Computed values

formula, symmetry, system, method, heat of formation [eV atom⁻¹], observed
Sr3Fe2O5(OH)2, Cmmm, -, r2SCAN+rVV10, -2.25, -
Sr2N3, "P1, triclinic", -, DFT (r2SCAN), -0.57, -
SrGe2O5, "C2/c, monoclinic", -, hybrid DFT (HSE06), -2.11, -
matlockite-type SmOCl, -, -, r2SCAN+rVV10, -3.51, "formation enthalpy = -994.9 kJ/mol (powder, average of published experimental values)"
CoRhI6, "R3, rhombohedral", -, r2SCAN+rVV10, -0.27, -
Lu2CuBeO5, "P4/nmm, tetragonal", -, DFT-PBE, -2.46, -
BaTiN2, "P4/nmm, tetragonal", -, DFT (r2SCAN), -1.52, -
Na2Mn3O6, C2/m, -, r2SCAN+U, -1.96, -
La2HgZrO6, "Pnnm, orthorhombic", -, DFT (r2SCAN), -3.04, -
Hf2WO7, "P-1, triclinic", -, DFT-PBE, -2.90, -
CeTa4B4, Immm, -, DFT-PBE, -0.57, -
HfNbGaC, R-3m, -, DFT (r2SCAN), -0.67, -
RbKSnS2, "Pnma, orthorhombic", -, r2SCAN+rVV10, -1.11, -
Ni3O2(PO4), "P-3m1, trigonal", -, DFT-PBE, -1.12, -
V2MnB2, "P4/mbm, tetragonal", -, DFT (r2SCAN), -0.69, -
U3SiB4, "Pmmm, orthorhombic", -, DFT (r2SCAN), -0.45, -
Cs2AgAsBr6, "Fm-3m, cubic", -, DFT (r2SCAN), -1.16, -
Na5InS4, C2, -, DFT (r2SCAN), -1.19, -
LiSrInP2, "I-4m2, tetragonal", -, hybrid DFT (HSE06), -0.79, -
Na2WTcO6, "P21/c, monoclinic", -, DFT (r2SCAN), -2.12, -
Cs2KAuF6, P4/m, -, r2SCAN+rVV10, -2.36, -
NaCrP2Se6, C2, -, r2SCAN+rVV10, -0.56, -
CsCoF5, P4/m, -, r2SCAN+U, -2.17, -
KF, "Cmmm, orthorhombic", non-spin-polarized, r2SCAN+rVV10, -2.93, "KF (B1, Fm-3m): formation enthalpy = -568.61 kJ/mol, or -2.9466 eV/atom (298 K)"